With HSE, we obtain for ZnSiO₃ [Amm2, #38] (remark: without LO-TO splitting) a highest zone-center phonon frequency of 1011 cm⁻¹.
With HSEsol, we obtain for ScSn2 [Cmcm] (remark: without LO-TO splitting) a highest zone-center phonon frequency of 232 cm⁻¹.
With GGA-PBEsol, we obtain for SnNbZr [I4/mmm, #139] (+3% biaxial strain in the (110) plane, other dimensions held) (remark: without LO-TO splitting) a highest zone-center phonon frequency of 225 cm⁻¹.
With PET-OMAD-S+D3(BJ) (machine-learned potential), we obtain for wurtz-stannite CdAg₂SiS₄ (+1.6% biaxial strain in the (010) plane, other dimensions held) (remark: without LO-TO splitting) a highest zone-center phonon frequency of 513 cm⁻¹.
With GGA-PBEsol, we obtain for Au₃Cd₂Si [R-3m, #166] (remark: without LO-TO splitting) a highest zone-center phonon frequency of 327 cm⁻¹.
Calculations on ilmenite-type PbCaO₃ [R-3, #148] with SevenNet-0 (machine-learned potential) (remark: without LO-TO splitting) yield a highest zone-center phonon frequency of 509 cm⁻¹.
Calculations on InCuAgSc [F-43m, #216] with DFT-LDA (remark: without LO-TO splitting) yield a highest zone-center phonon frequency of 223 cm⁻¹.
With r2SCAN+D3(BJ), we obtain for AgSr₄As [P2/m, #10] (remark: without LO-TO splitting) a highest zone-center phonon frequency of 153 cm⁻¹.
Calculations on In₂Sn₂STe₄ [P-3m1, #164] with DFT-LDA (remark: without LO-TO splitting) yield a highest zone-center phonon frequency of 181 cm⁻¹.
With GGA-PBEsol, we obtain for AlIn₆P₄As₃ [R3m, #160] (remark: without LO-TO splitting) a highest zone-center phonon frequency of 360 cm⁻¹.
With PET-OMat-S (machine-learned potential), we obtain for PtNdMgGe₂ [I-4m2, #119] (remark: without LO-TO splitting) a highest zone-center phonon frequency of 294 cm⁻¹.
Calculations on Al₃AsSb₂ [I-4m2, #119] with GGA-PBEsol (remark: without LO-TO splitting) yield a highest zone-center phonon frequency of 349 cm⁻¹.
Calculations on BiTi₂ [I4/mmm, #139] with r²SCAN (remark: without LO-TO splitting) yield a highest zone-center phonon frequency of 270 cm⁻¹.
With GGA-PBEsol, we obtain for ordered Mg₀.₂Hg₀.₂Zn₀.₆Te [R3m, #160] (remark: without LO-TO splitting) a highest zone-center phonon frequency of 277 cm⁻¹.
Calculations on PtLaAs [I4₁md, #109] with GGA-PBEsol (remark: without LO-TO splitting) yield a highest zone-center phonon frequency of 239 cm⁻¹.
With r²SCAN, we obtain for HfV3N2 [Amm2] (on the lattice of HfZr3N2) (remark: doubtful; without LO-TO splitting) a highest zone-center phonon frequency of 423 cm⁻¹.
With MACE-MPA-0 (machine-learned potential), we obtain for Al₂PtBa₂ [R-3m, #166] (remark: without LO-TO splitting) a highest zone-center phonon frequency of 302 cm⁻¹.
With GGA-PBEsol, we obtain for Al₂Zn₃S₅Se [R3, #146] (-1.5% biaxial strain in the (0001) plane) (remark: without LO-TO splitting) a highest zone-center phonon frequency of 434 cm⁻¹.
With HSEsol, we obtain for NiCr₂ [Fmmm, #69] (on the lattice of Nb2Ni) (remark: without LO-TO splitting) a highest zone-center phonon frequency of 195 cm⁻¹.
Calculations on Ga₉Mo₂Ti [Fmmm, #69] with PET-OMat-S (machine-learned potential) (remark: without LO-TO splitting) yield a highest zone-center phonon frequency of 255 cm⁻¹.
With HSE, we obtain for NiLa₂P₂ [I4/mmm, #139] (remark: without LO-TO splitting) a highest zone-center phonon frequency of 394 cm⁻¹.
Calculations on Ba₂GeO₄ [I4/mmm, #139] (+1% uniaxial strain along [001]) with HSE (remark: without LO-TO splitting) yield a highest zone-center phonon frequency of 537 cm⁻¹.
Calculations on monoclinic AgCNS (+4.5% shear strain between [010] and [100]) with GGA-PBEsol (remark: without LO-TO splitting) yield a highest zone-center phonon frequency of 2143 cm⁻¹. When unstrained AgCNS (C2/c) is measured, the highest zone-centre phonon is 2150 cm⁻¹ (powder, Raman).
Calculations on SnWO₄ [Pnna, #52] (+1.5% biaxial strain in the (001) plane) with GGA-PBEsol (remark: without LO-TO splitting) yield a highest zone-center phonon frequency of 949 cm⁻¹. Experimentally, unstrained SnWO4 (Pnna) has a highest zone-centre phonon of 778 cm⁻¹ (powder, micro-Raman spectroscopy).
Calculations on CrMn2Pd [Fm-3m] with GGA-PBEsol (remark: doubtful; without LO-TO splitting) yield a highest zone-center phonon frequency of 233 cm⁻¹.
With PET-OMat-S (machine-learned potential), we obtain for GaZr₆Si [P-6m2, #187] (remark: without LO-TO splitting) a highest zone-center phonon frequency of 231 cm⁻¹.
Calculations on SnPt₃Ti₃Si₂ [Imm2, #44] with PET-OMat-S (machine-learned potential) (remark: without LO-TO splitting) yield a highest zone-center phonon frequency of 340 cm⁻¹.
With HISS, we obtain for VCoO₃ [Cmcm, #63] (remark: without LO-TO splitting) a highest zone-center phonon frequency of 1027 cm⁻¹.
Calculations on AlFe [Imma, #74] (+3% biaxial strain in the (001) plane) with HSE (remark: doubtful: it relaxed to a cell whose proportions differ from the given one's by over 8%; without LO-TO splitting) yield a highest zone-center phonon frequency of 362 cm⁻¹.
With r2SCAN+rVV10, we obtain for PbSnSeTe [Pmc2₁, #26] (remark: without LO-TO splitting) a highest zone-center phonon frequency of 190 cm⁻¹.
Calculations on Mg2EuAs2 [P-3m1] (-1% biaxial strain in the (0001) plane) with CHGNet 0.3.0 (machine-learned potential) (remark: without LO-TO splitting) yield a highest zone-center phonon frequency of 225 cm⁻¹.
Calculations on MoW₂VSi₈ [Cmmm, #65] with PET-OMat-S (machine-learned potential) (remark: without LO-TO splitting) yield a highest zone-center phonon frequency of 428 cm⁻¹.